Simulation summary

VO2(M2) by r²SCAN+U => bulk modulus K 218 GPa; vs experimental value: VO2 (C2/m): bulk modulus = 129.1 GPa (nanostructure, X-ray diffraction in a diamond anvil cell)
hexagonal Sn4Ga2Mn6Li (space group P6/mmm, #191) by DFT-r2SCAN => net spin moment 0.00 μB per atom
tetragonal Ni2ScSi2 (space group I4/mmm, #139) by DFT-PBE => net spin moment 0.00 μB per atom
MoCl3 (space group P63/mcm), transition: Néel by r²SCAN+U+rVV10 fit to orders => Weiss temperature θ from a fit to spin-configuration energies -763 K, spin-wave bandwidth (total-energy mapping method) 117 meV, spin-wave speed c from a spin model fitted to the energies of magnetic orderings 54.7 km/s
rhombohedral BeReWC2 (space group R-3m, #166) by DFT-r2SCAN => modulus of rigidity 269 GPa, E-modulus 644 GPa
monoclinic MnSnO4H (space group Pc, #7) by r²SCAN+rVV10 (remark: the magnetic order is undecided) => largest atomic magnetic moment 3.30 μ_B, saturation magnetisation μ_0M_s 0.68 T, energy gain of the FM state over the most stable alternative spin configuration -0.2 meV per magnetic atom
hexagonal Mo3BaSb3 (space group P6_3/m, #176) by DFT-r2SCAN => density 7.04 g/cm^3, energy relative to competing phases 28 meV/atom, cohesion energy 4.16 eV per atom, DOS(EF) 0.68 per eV per atom
tetragonal Ca4As2O (space group I4/mmm, #139) by r²SCAN+rVV10 => formation energy from the elements -1.75 eV per atom